Computed values

crystal; space group; case; expt.; theory; volume [A^3/atom]
4H-SiC; P6_3mc; at 3 GPa; SiC (R3m) at ambient pressure: volume = 10.33 Å³/atom (diffraction); GFN1-xTB (tight binding); 11.1
HfMoTiN3; Imm2; +1% biaxial strain in the (001) plane; -; PET-MAD-S 1.6 (machine-learned potential); 10.6
Ta2Se5; Cmmm; -; -; GGA-PBEsol; 27.6
MnNbBr6; P-31m; -; -; rev-vdW-DF2; 28.6
fluorite-type CoSi2; Fm-3m; -; volume = 12.87 Å³/atom (diffraction); GGA-PBE; 12.8
ordered Nb0.5Ta0.5Co2; F-43m; -; -; r²SCAN; 12.4
ordered Ta0.5Nb0.5O2; Cmmm; at 10 GPa; -; GGA-PBE; 11.6
RuNb3O8; Immm; -; -; r²SCAN; 11.5
SbTiNbO6; P-1; +0.5% biaxial strain in the (001) plane; -; r²SCAN; 12.4
SnTiMoTe6; Cm; -1% biaxial strain in the (001) plane; -; rev-vdW-DF2; 27.0
Ta2NbWMo2; Cmm2; -0.5% biaxial strain in the (100) plane; -; r²SCAN; 16.6
Cu4In3GaO8; C2/m; -; -; MACE-MPA-0+D3(BJ) (machine-learned potential); 13.3